Task: estimate the r²SCAN+rVV10 result for triclinic MnC₁₂N₄H₈Se₂Cl₂ [P1̄, triclinic].
Answer: average on-site force constant of Mn 83 N/m, average on-site force constant of C 781 N/m, average on-site force constant of N 449 N/m, average on-site force constant of H 228 N/m, average on-site force constant of Se 305 N/m and average on-site force constant of Cl 58 N/m

Q: What does r²SCAN+rVV10 give for trigonal Mg₂Ga₂Se₃S₂ [P3̄m1, trigonal] (at 600 K)?
A: The cutoff frequency for 50% of the phonon heat transport is 64 cm-1 and the cutoff frequency for 90% of the phonon heat transport is 104 cm-1.

Task: estimate the DFT (r2SCAN) result for NaYP2O7 [P21].
Answer: band center of the strongest IR absorption 929 cm-1, integrated molar absorption coefficient of the strongest IR band 1486 km/mol, total IR intensity 8022 km/mol and highest infrared-active longitudinal optical mode frequency 1242 cm-1

Task: estimate the r²SCAN+SOC result for holes in Cu2Ga2Te3S [C2] (remark: The undoped crystal's own electrons and holes change the coefficient by 10 μV/K or more up to 10¹⁸ per cm³ at 900 K, and the second set's often at heavier doping and lower temperature too. Those values hang on the gap, and on giving electrons and holes the same relaxation time. r2SCAN usually makes a gap too narrow. HSE06 gives these bands a gap of 1.36 eV).
Answer: maximum S²σ/τ at 300 K for abs(S) ≥ 100 μV/K 5.7 ×10¹⁰ W/(m K² s) and maximum S²σ/τ at 600 K for abs(S) ≥ 100 μV/K 24 ×10¹⁰ W/(m K² s)

Task: estimate the r²SCAN+rVV10 result for triclinic Li₂C₆H₄O₈S₂·2H₂O [P1̄, triclinic].
Answer: cell volume per atom 10 Å^3/atom
As measured, it has a volume of 10.08 Å³/atom (295 K, diffraction).

Q: What does HSE06+SOC give for tetragonal ordered Cd₀.₇₅Zn₀.₂₅Te [I4̄2m, tetragonal]?
A: The carrier concentration n = p in the undoped material at 900 K is 2.2e+15 per cm³.

Q: What does HSE06+SOC give for holes in Sr4SbNTe [Cmcm]?
A: The highest power factor normalised by the relaxation time at 300 K is 4.8 ×10¹⁰ W/(m K² s), the highest power factor normalised by the relaxation time at 600 K is 16 ×10¹⁰ W/(m K² s) and the highest power factor normalised by the relaxation time at 900 K is 30 ×10¹⁰ W/(m K² s).

Task: estimate the DFT (r2SCAN) result for CsCl-type RuSi [Pm3̄m, cubic] (at 600 K).
Answer: cutoff frequency for 50% of the phonon heat transport in 100 nm grains 169 cm-1 and cutoff frequency for 90% of the phonon heat transport in 100 nm grains 253 cm-1

Task: estimate the DFT (r2SCAN) result for SrB2O4 [P21/c] (at 600 K).
Answer: median phonon mean free path for heat conduction 9.9 nm, median heat-carrier speed 3.1 km/s and median lifetime of the phonons responsible for heat conduction 3.8 ps

Task: estimate the r²SCAN+rVV10 result for tetragonal Ga₂SnTe [I4̄2d, tetragonal].
Answer: square root of the c-axis mean-square displacement (MSD) of Ga at 298 K 0.122 Å, rms vibrational amplitude of gallium in a direction perpendicular to c at 298 K 0.122 Å, square root of the c-axis mean-square displacement (MSD) of Sn at 298 K 0.116 Å, rms vibrational amplitude of tin in a direction perpendicular to c at 298 K 0.115 Å, square root of the c-axis mean-square displacement (MSD) of Te at 298 K 0.107 Å and rms vibrational amplitude of tellurium in a direction perpendicular to c at 298 K 0.109 Å

Task: estimate the DFT (r2SCAN) result for monoclinic Ca₂PtAlO₆ [P2₁/c, monoclinic] (at 300 K) (remark: metallic, and in good metals electrons carry most of the heat; the lattice part leaves out scattering by electrons, so may be too high).
Answer: lattice thermal conductivity 8.2 W m-1 K-1, isotopically pure lattice thermal conductivity 8.2 W m-1 K-1, lattice thermal conductivity including grain-boundary scattering (100 nm grains) 5.2 W m-1 K-1, thermal diffusivity due to phonons 2.8 mm²/s, ρc_v 2.94 MJ/(m³ K) and anharmonic phonon line width in % of frequency (heat-capacity-weighted average) 1.5

Task: estimate the DFT (r2SCAN) result for Nd2SiO5 [P21/c].
Answer: vibrational Helmholtz energy A_vib at 50 K 73 meV per atom, vibrational Helmholtz energy A_vib at 100 K 71 meV per atom, vibrational Helmholtz energy A_vib at 200 K 61 meV per atom, vibrational Helmholtz energy A_vib at 298 K 45 meV per atom, vibrational Helmholtz energy A_vib at 600 K -41 meV per atom and vibrational Helmholtz energy A_vib at 1000 K -210 meV per atom

Task: estimate the HSE06+SOC result for tetragonal Ag₂BeSnS₄ [I4̄2m, tetragonal].
Answer: S_undoped(900 K) with DOS scattering -791 uV/K

Q: What does r²SCAN+U give for MgFeSiO4 [Pnma] (at 300 K)?
A: The cutoff frequency for 50% of the phonon heat transport in 100 nm grains is 99 cm-1 and the cutoff frequency for 90% of the phonon heat transport in 100 nm grains is 259 cm-1.

Task: estimate the HSE06+SOC result for electrons as charge carriers in triclinic InPSeS₃ [P1, triclinic].
Answer: maximum S²σ/τ at 300 K for abs(S) ≥ 100 μV/K 8.8 ×10¹⁰ W/(m K² s)

Task: estimate the DFT (r2SCAN) result for La4MnOS6 [P63mc] (at 300 K).
Answer: cutoff frequency for 50% of the phonon heat transport 43 cm-1 and cutoff frequency for 90% of the phonon heat transport 189 cm-1

Task: estimate the r²SCAN+rVV10 result for monoclinic RhTeCl [C2/m, monoclinic] (at 600 K).
Answer: median speed of the phonons responsible for heat conduction along the easiest heat-flow direction 1.8 km/s and median lifetime of the phonons responsible for heat conduction along the easiest heat-flow direction 7.5 ps

Task: estimate the r²SCAN+rVV10 result for orthorhombic PdS₂ (at 600 K).
Answer: cutoff frequency for 50% of the phonon heat transport 57 cm-1 and cutoff frequency for 90% of the phonon heat transport 126 cm-1

Q: What does r²SCAN+SOC give for holes in LiSrSbS3 [P21/c]?
A: The highest power factor normalised by the relaxation time at 300 K is 6.1 ×10¹⁰ W/(m K² s), the highest power factor normalised by the relaxation time at 600 K is 14 ×10¹⁰ W/(m K² s) and the highest power factor normalised by the relaxation time at 900 K is 18 ×10¹⁰ W/(m K² s).

Q: What does DFT (r2SCAN) give for rhombohedral Sr₄MgRe₂O₁₂ [R3̄m, rhombohedral] (remark: has imaginary modes; without LO-TO splitting)?
A: The ω_max(Γ) is 870 cm-1.

Task: estimate the DFT (r2SCAN) result for orthorhombic Sc₅Pd₄Si₆ [Immm, orthorhombic].
Answer: vibrational Helmholtz energy A_vib at 50 K 42 meV per atom, vibrational Helmholtz energy A_vib at 100 K 40 meV per atom, vibrational Helmholtz energy A_vib at 200 K 27 meV per atom, vibrational Helmholtz energy A_vib at 298 K 4 meV per atom, vibrational Helmholtz energy A_vib at 600 K -107 meV per atom and vibrational Helmholtz energy A_vib at 1000 K -313 meV per atom

Q: What does DFT (r2SCAN) give for rhombohedral Sr₂PdPtO₆ [R3̄, rhombohedral]?
A: The square root of the c-axis mean-square displacement (MSD) of Sr at 298 K is 0.086 Å, the rms vibrational amplitude of strontium in a direction perpendicular to c at 298 K is 0.080 Å, the square root of the c-axis mean-square displacement (MSD) of Pd at 298 K is 0.056 Å, the rms vibrational amplitude of palladium in a direction perpendicular to c at 298 K is 0.056 Å, the square root of the c-axis mean-square displacement (MSD) of Pt at 298 K is 0.055 Å and the rms vibrational amplitude of platinum in a direction perpendicular to c at 298 K is 0.055 Å.

Task: estimate the DFT (r2SCAN) result for tetragonal ordered PbZr₀.₅Ti₀.₅O₃ [P4mm, tetragonal] (remark: has imaginary modes).
Answer: phonon ω_min (imaginary modes negative) -19 cm-1, highest lattice vibrational frequency 830 cm-1 and highest long-wavelength LO phonon frequency ωLO 830 cm-1

Task: estimate the r²SCAN+SOC result for valence-band holes in trigonal Sr₄V₂O₉ [P3̄c1, trigonal] (remark: The holes are so heavy that they may hop rather than move in bands, which the calculation assumes).
Answer: Seebeck coefficient S at T = 300 K and doping concentration 1e+18 cm⁻³ 823 uV/K, Seebeck coefficient S at T = 300 K and doping concentration 1e+19 cm⁻³ 625 uV/K, Seebeck coefficient S at T = 300 K and doping concentration 1e+20 cm⁻³ 426 uV/K and Seebeck coefficient S at T = 300 K and doping concentration 1e+21 cm⁻³ 223 uV/K

Task: estimate the DFT (r2SCAN) result for monoclinic CuAuSe₂S₂ [P2₁/m, monoclinic] (at 600 K).
Answer: median phonon mean free path for heat conduction 33 nm, median heat-carrier speed 1.9 km/s and median lifetime of the phonons responsible for heat conduction 16 ps

Task: estimate the hybrid DFT (HSE06) result for monoclinic KCu₂H₃P₂O₈F₂ [C2/m, monoclinic].
Answer: ε∞ 2.54, refr. index 1.59, linear birefringence 0.080, below-gap reflectance 0.052 and electronic polarizability 16.1 Å³ per formula unit

Task: estimate the r²SCAN and HSE06 result for christelite (Cu₂Zn₃(SO₄)₂(OH)₆·4H₂O).
Answer: ε∞ 2.58, refr. index 1.61, linear birefringence 0.045, below-gap reflectance 0.054, electronic polarizability 29.5 Å³ per formula unit and highest infrared-active longitudinal optical mode frequency 3764 cm-1

Task: estimate the r²SCAN+rVV10 result for triclinic ordered GeSe₀.₇₅S₀.₂₅ [P1̄, triclinic].
Answer: % change in a per 1% change in cell volume 0.33, percentage b-axis strain at 1% volumetric strain 0.34 and percent expansion of the c axis for 1% volume expansion 0.38

Q: What does HSE06+SOC give for electrons as charge carriers in triclinic Sr(HSeO₃)₂ [P1̄, triclinic]?
A: The Seebeck coefficient S at T = 600 K and doping concentration 1e+18 cm⁻³ is -792 uV/K, the Seebeck coefficient S at T = 600 K and doping concentration 1e+19 cm⁻³ is -594 uV/K, the Seebeck coefficient S at T = 600 K and doping concentration 1e+20 cm⁻³ is -396 uV/K and the Seebeck coefficient S at T = 600 K and doping concentration 1e+21 cm⁻³ is -199 uV/K.

Q: What does r²SCAN+U give for monoclinic WO₂F [C2/c, monoclinic] (at 600 K)?
A: The cutoff frequency for 50% of the phonon heat transport in 100 nm grains is 109 cm-1 and the cutoff frequency for 90% of the phonon heat transport in 100 nm grains is 370 cm-1.

Task: estimate the r²SCAN+SOC result for tetragonal Ba₄BiSbO [I4mm, tetragonal] (remark: The undoped crystal's own electrons and holes change the coefficient by 10 μV/K or more up to 10¹⁹ per cm³ at 900 K, and the second set's often at heavier doping and lower temperature too. Those values hang on the gap, and on giving electrons and holes the same relaxation time. r2SCAN usually makes a gap too narrow. HSE06 gives these bands a gap of 0.70 eV).
Answer: undoped conductivity σ divided by scattering time τ at 300 K 2.6e-05 ×10¹⁸ per Ω m s, undoped conductivity σ divided by scattering time τ at 600 K 0.014 ×10¹⁸ per Ω m s and undoped conductivity σ divided by scattering time τ at 900 K 0.14 ×10¹⁸ per Ω m s

Q: What does r²SCAN+rVV10 give for monoclinic SrCuInSe₃ [P2₁/m, monoclinic] (at 300 K)?
A: The lattice thermal conductivity is 1.5 W m-1 K-1, the isotopically pure lattice thermal conductivity is 1.5 W m-1 K-1, the lattice thermal conductivity including grain-boundary scattering (100 nm grains) is 1.1 W m-1 K-1, the thermal diffusivity due to phonons is 0.89 mm²/s, the ρc_v is 1.66 MJ/(m³ K) and the anharmonic phonon line width in % of frequency (heat-capacity-weighted average) is 4.3.